| compound | symmetry | case | theory | remark | highest-frequency Γ mode without LO–TO splitting [cm-1] | observed |
|---|---|---|---|---|---|---|
| NaScS$_2$O$_8$ | P$\bar{3}$m1, no. 164 | - | LDA | without LO-TO splitting | 1297 | - |
| Ba$_2$MgInAu$_4$Zn$_4$ | C2/m, no. 12 | - | PET-OMat-S (machine-learned potential) | without LO-TO splitting | 198 | - |
| TaS$_2$ | R$\bar{3}$m, no. 166 | applied [11$\bar{2}$0]–[1$\bar{1}$00] shear of +4.5% | r2SCAN+D3(BJ) | without LO-TO splitting | 382 | unstrained TaS2 (2H, P63/mmc): highest zone-centre phonon = 400 cm⁻¹ (Raman spectroscopy) |
| RbNa$_2$SbO$_4$ | I$\bar{4}$2m, no. 121 | (001) plane strained biaxially by +3%, remaining dimensions unchanged | r2SCAN+D3(BJ) | without LO-TO splitting | 705 | - |
| ZrGeO$_4$ | Cmmm, no. 65 | - | vdW-DF-cx | without LO-TO splitting | 772 | ZrGeO4 (I41/a): highest zone-centre phonon = 802 cm⁻¹ (powder, Raman spectroscopy) |
| Ca$_3$Cu$_2$Zn$_2$P$_4$ | P$\bar{3}$m1, no. 164 | - | PET-OMat-S (machine-learned potential) | without LO-TO splitting | 302 | - |
| CoSiSO$_2$ | Pmc2$_1$, no. 26 | pressurized to 4 GPa | r2SCAN+rVV10 | without LO-TO splitting | 966 | - |
| Ta2Co3Cu | R-3m | +4.5% shear strain between [0001] and [1-100] | EAM (force field) | without LO-TO splitting | 416 | - |